[DFT (r2SCAN)] LiLa4CuO8 in Cmmm: mean atomic volume = 13 Å³/atom; vs expt.: volume 12.96 Å³/atom (diffraction)
[r2SCAN+rVV10] GeS in Imm2: mean atomic volume = 24 Å³/atom; vs expt.: GeS (Pnma): volume 20.48 Å³/atom (diffraction)
[DFT (r2SCAN)] Zr6CN2 in P-31m: mean atomic volume = 17 Å³/atom
[r2SCAN+rVV10] VAg3SeS3 in R3m: mean atomic volume = 26 Å³/atom
[r2SCAN+rVV10] Ag2AlSbTe4 in I-4: mean atomic volume = 33 Å³/atom
[DFT (r2SCAN)] La2ScVS6 in P21/c: mean atomic volume = 22 Å³/atom
[DFT (r2SCAN)] GaSiO3 in P-31m: mean atomic volume = 11 Å³/atom
[DFT (r2SCAN)] CdHgO2 in C2/m: mean atomic volume = 16 Å³/atom; vs expt.: volume 15.04 Å³/atom (diffraction)
[r2SCAN+U] VScLa2O6 in P2_1/c: mean atomic volume = 13 Å³/atom
[r2SCAN+U] NiMgP2O7 in C2: mean atomic volume = 11 Å³/atom
[DFT (r2SCAN)] VZn2N3 in Cmc2_1: mean atomic volume = 11 Å³/atom
[r2SCAN+rVV10] NdTe2 in P4/nmm: mean atomic volume = 31 Å³/atom; vs expt.: volume 29.30 Å³/atom (diffraction)